Simulation summary

* infinite-layer CuCaO₂: vdW-DF-cx DOS near EF (about ±0.2 eV) 0.183 states/eV per atom, average vF 6.473 10⁵ m/s
* Pd₃PbS₄ [#47]: PBE DOS near EF (about ±0.2 eV) 0.350 states/eV per atom
* Sn₈AgAu [#21], lattice fixed to that of AuCuSn₈: PBE (remark: doubtful) DOS near EF (about ±0.2 eV) 0.473 states/eV per atom
* PdK₂F₄ [#139]: PBEsol DOS near EF (about ±0.2 eV) 0.235 states/eV per atom
* Ni₂Fe₂Mn [#107]: PBE DOS near EF (about ±0.2 eV) 1.279 states/eV per atom, spin polarisation near the Fermi level 5.09 %, maximum site-projected spin moment 2.325 μ_B
* C15 Al₂Y, (001) biaxial strain, ε = +1%: PW91 DOS near EF (about ±0.2 eV) 0.590 states/eV per atom, strain-induced change in total energy 2.308 meV/atom, mean in-plane stress σ∥ (positive = tensile) 1.824 GPa
* MnB₂ [#191], under biaxial strain of -3.6% in the (11-20) plane, other dimensions fixed: optB88-vdW (remark: not the ground state) DOS near EF (about ±0.2 eV) 0.306 states/eV per atom, average vF 5.124 10⁵ m/s, spin polarisation near the Fermi level -1.23 %, maximum site-projected spin moment 1.650 μ_B; vs expt.: unstrained MnB2 (P6/mmm): ordered moment 2.6 μB (for Mn, 77 K)
* TiZrS₃Se [#156]: rev-vdW-DF2 DOS near EF (about ±0.2 eV) 0.197 states/eV per atom
* eta2-CuAl [#12], (100) biaxial strain, ε = +2.4%: PBEsol DOS near EF (about ±0.2 eV) 0.224 states/eV per atom
* TaW2Mo [F-43m]: PBE DOS near EF (about ±0.2 eV) 0.411 states/eV per atom, average vF 7.846 10⁵ m/s
* VHfSi₂ [#31]: AM05 DOS near EF (about ±0.2 eV) 0.642 states/eV per atom
* NiCo₂V₃Si₃ [#156], uniaxial [1-100] strain of -0.8%: r2SCAN (remark: doubtful: the cells may differ in a second way, such as a distortion that only some of them made, so their differences needn't come from the stated change) DOS near EF (about ±0.2 eV) 0.263 states/eV per atom, spin polarisation near the Fermi level 81.74 %, maximum site-projected spin moment 0.786 μ_B, strain-induced change in total energy -0.393 meV/atom, uniaxial stress σ (positive in tension) -1.447 GPa
* NiPdPtFe [#47]: PBE (remark: doubtful) DOS near EF (about ±0.2 eV) 0.812 states/eV per atom
* bcc Pd: vdW-DF2 DOS near EF (about ±0.2 eV) 1.567 states/eV per atom, average vF 3.845 10⁵ m/s, energy difference ΔE with respect to the I4/mmm phase 0.61 meV/atom
* stannite-type SnMnCu₂S₄, uniaxial [100] strain of -0.75%: PBE DOS near EF (about ±0.2 eV) 0.120 states/eV per atom, spin polarisation near the Fermi level 18.53 %, maximum site-projected spin moment 3.949 μ_B, strain-induced change in total energy 0.107 meV/atom; vs expt.: unstrained SnMnCu2S4 (I-42m): ordered moment 4.28 μB (single crystal, for Mn, 2 K, single-crystal neutron diffraction)
* GeSiCSn [#160]: SCAN DOS near EF (about ±0.2 eV) 0.352 states/eV per atom, average vF 8.511 10⁵ m/s
* Ge₃C [#115], [100]–[001] shear strain: +3.6%: GFN1-xTB (tight binding) DOS near EF (about ±0.2 eV) 0.061 states/eV per atom, strain-induced change in total energy 3.663 meV/atom, shear stress component 1.785 GPa
* Al₂Co [#65]: PBEsol DOS near EF (about ±0.2 eV) 0.409 states/eV per atom
* Co₂Fe [#160], (10-10) biaxial strain, ε = +3%: PBEsol DOS near EF (about ±0.2 eV) 1.077 states/eV per atom, maximum site-projected spin moment 2.778 μ_B, mean in-plane stress σ∥ (positive = tensile) 8.551 GPa
* WBa₃Se₆ [#225]: vdW-DF (remark: doubtful) DOS near EF (about ±0.2 eV) 0.410 states/eV per atom
* AuInO [#67], (001) biaxial strain, ε = -1.5%: PBE DOS near EF (about ±0.2 eV) 0.074 states/eV per atom, strain-induced change in total energy 1.138 meV/atom, mean in-plane stress σ∥ (positive = tensile) -0.538 GPa
* HfTi [#25], lattice fixed to that of TiNb: BLYP DOS near EF (about ±0.2 eV) 1.247 states/eV per atom
* In₃Ni [#71]: r2SCAN+rVV10 DOS near EF (about ±0.2 eV) 0.409 states/eV per atom
* HfSi [#65]: PBE DOS near EF (about ±0.2 eV) 0.396 states/eV per atom, average vF 5.355 10⁵ m/s